Computed values

[LDA] Ca2NbN3(001) slab in C2/c, monoclinic, 5.3 Å slab: ionization potential (IP) = 3.27 eV
[r2SCAN+D3(BJ)] Ca2Cu3ZnGa4 in P-4m2, neutral Ga vacancy (site 1 of 3), 30-atom cell, from the pure elements (remark: doubtful: it includes the strain energy of another functional's geometry): E_form = 1.76 eV
[HSEsol] PbHfO3(010) slab in P21/m, monoclinic, 6.9 Å slab: calculated Eg = 4.14 eV [lab value: bulk PbHfO3 (perovskite, Pbam): band gap 3.4 eV (optical measurement)]
[PBEsol] Y2AgGa9 in P4/mmm, tetragonal, neutral missing Ga atom (site 2 of 4), vs. pure elements, 24 atoms/cell (remark: doubtful): E_form = 1.28 eV
[SevenNet-0 (machine-learned potential)] Y3Pd12In in P4/mmm, neutral Y vacancy (site 1 of 2), 32-atom cell, from the pure elements: E_form = 4.52 eV
[HSE06] In4PAs2Sb in I-4, tetragonal: calculated largest gap near EF = 0.470 eV, calculated highest occupied to lowest unoccupied eigenvalue gap = 0.470 eV
[r2SCAN+rVV10] gahnite (ZnAl2O4), Zn-site Zr, sublattice concentration 1/8 (remark: doubtful: the moment doesn't fit the electron count, so bands are partly filled on this k-mesh): total magnetization of the cell = 1.838 μB, largest on-site spin moment = 0.780 μB
[PBEsol] YCu2O4 in I41/a, tetragonal: N(E) within ~0.4 eV of EF = 0.397 states/eV per atom, spin polarization near the Fermi level = 23.85 %, largest on-site spin moment = 0.229 μB
[r2SCAN+rVV10] hexagonal Mn3Ge, Ge-site Ir, sublattice concentration 1/6: N(E) within ~0.4 eV of EF = 0.705 states/eV per atom, spin polarization near the Fermi level = -33.54 %, total magnetization of the cell = 66.5 μB, largest on-site spin moment = 3.818 μB
[PBEsol] BaSr, (001) thin film, thickness ≈ 10 Å: N(E) within ~0.2 eV of EF = 1.422 states/eV per atom
[PBEsol] HgZn2O3 in Fdd2, (010) surface, 15.3 Å film: ionization potential (IP) = 5.67 eV
[r2SCAN] ZrTa7C4 in P3m1, trigonal: compression modulus = 252 GPa
[rVV10] Ta2Nb2MoSe10 in R3m, rhombohedral, neutral missing Se atom (site 2 of 10), vs. pure elements, 45 atoms/cell: E_form = 2.29 eV
[TASK] Pt3TiTeSe7 in Cm, monoclinic, 2D form, 1 monolayer (remark: doubtful): ionization potential (IP) = 5.64 eV
[HSE06] EuFe2P2 in I4/mmm, (101) surface, 3.5 Å film (remark: doubtful: it includes the strain energy of another functional's geometry): γ_surf = 0.57 J/m2
[PBEsol] Li9SiGe2 in Immm, orthorhombic: volumetric mass density = 2.212 g/cm³, average nearest-neighbor distance = 2.666 Å, unit-cell parameter a = 4.366 Å, unit-cell edge length c = 13.09 Å, average distance from Si to its 8 nearest neighbors = 2.666 Å
[r2SCAN+SOC] Hf6Zr2Mn in P-62m, hexagonal: N(E) within ~0.4 eV of EF = 1.076 states/eV per atom
[r2SCAN+D3(BJ)] CsCl-type IrAl, Ir-site Zr, sublattice concentration 1/16: ΔE_sub = 3.32 eV
[r2SCAN+rVV10] MgCdSSe(100) slab in Pmn21, orthorhombic, 6.2 Å slab: CBM depth below vacuum = 3.47 eV
[PBEsol] Hg3ZnSTe3 in R3m, In substituting for Zn, 1 in 4: ΔE_sub = 0.54 eV
[SCAN0] B5N3P2 in Imm2, orthorhombic: calculated largest gap near EF = 1.807 eV, calculated highest occupied to lowest unoccupied eigenvalue gap = 1.807 eV
[AM05] purple plague (AuAl2) in Fm-3m, Mg substituting for Al, 12.5% Mg (remark: doubtful): N(E) within ~0.4 eV of EF = 0.372 states/eV per atom
[r2SCAN] RuCo2CuAl4 in C2/m, monoclinic, Co-site Ir, sublattice concentration 1/8: ΔE_sub = -0.94 eV
[BEEF-vdW] MnIr5, (010) thin film, thickness ≈ 11 Å: N(E) within ~0.2 eV of EF = 1.050 states/eV per atom, spin polarization near the Fermi level = 15.53 %, largest on-site spin moment = 2.341 μB